First-principles data

| Crystal | Symmetry | experiment | Theory | Remark | Result |
|---|---|---|---|---|---|
| Ti₃GeC₂ MAX phase | - | highest zone-centre phonon = 664 cm⁻¹ (highest Raman-active mode, A1g, Raman spectroscopy) | revTPSS | without LO-TO splitting | ω_max(Γ) 676 cm-1 |
| hauerite (MnS₂) | Pa3̄, no. 205 | - | hybrid DFT (HSE06) | - | elastic stiffness c33 118 GPa; elastic stiffness c44 35.4 GPa; elastic stiffness c66 35.4 GPa |
| Ti₂GaN | P6₃/mmc, no. 194 | - | r2SCAN+rVV10 | - | V/N 13 Å3/atom |
| K2Te | Fm-3m | - | rev-vdW-DF2 | - | enthalpy of formation -1.0 eV/atom |
| alpha-K₂Hg₃Sn₂S₈ | - | - | rVV10 | - | enthalpy of formation -0.5 eV/atom |
| PrLuSe3 | Cmcm | - | LAK | 4f levels left out | calculated minimum direct band gap 1.49 eV |
| Ca₂CuO₃ | Immm, no. 71 | - | SCAN | - | elastic stiffness c33 284 GPa; elastic stiffness c44 114 GPa; elastic stiffness c66 42.9 GPa |
| α-SrTa₂O₆ | - | volume = 13.12 Å³/atom (diffraction) | HSE06+D3 | - | V/N 13 Å3/atom |
| rutile MnF₂ | - | band gap = 9.0 eV (rutile) | hybrid DFT (HSE06) | - | calculated minimum direct band gap 4.85 eV |
| erlichmanite (OsS₂) | - | a = 5.61 Å (pyrite) | r2SCANh | - | cell parameter a 5.620 Å |
| FeCr₂O₄ | Fd3̄m, no. 227 | C44 = 117 GPa (chromite, spinel, single crystal, 298 K) | hybrid DFT (HSE06) | - | elastic stiffness c33 258 GPa; elastic stiffness c44 90.9 GPa; elastic stiffness c66 90.9 GPa |
| XA-type Fe₂CoSi | - | - | hybrid DFT (HSE06) | - | spin magnetic moment μS on the iron atom 3.09 μ_B; spin magnetic moment μS on the cobalt atom 1.67 μ_B |
| hcp Gd | P6₃/mmc, no. 194 | shear modulus = 22.3 GPa, Young's modulus = 56.1 GPa (isotropic mean value), Poisson's ratio = 0.259 (polycrystal, 295 K), C11 = 67.8 GPa (single crystal), C12 = 25.6 GPa (hexagonal, single crystal, 298 K), C13 = 21 GPa (295 K, measured values compiled by Hearmon) | optB86b-vdW | - | orientation-averaged shear modulus G 23.3 GPa; effective isotropic Young modulus Y 57.8 GPa; Poisson's ratio (polycrystalline average) 0.240; elastic stiffness c11 72.2 GPa; elastic stiffness c12 25.0 GPa; elastic stiffness c13 16.3 GPa |
| C15 LuRh₂ | Fd3̄m, no. 227 | - | AM05 | - | net magnetic moment μ 0.0 Bohr magnetons per atom |
| CrB-type ZrPd | - | - | vdW-DF-cx | - | cell parameter a 3.324 Å; length of lattice vector b 10.308 Å; c-axis lattice parameter 4.341 Å |
| Tl₄CdI₆ | P4/mnc, no. 128 | - | DFT (r2SCAN) | - | cohesive energy per atom 2.29 eV/atom |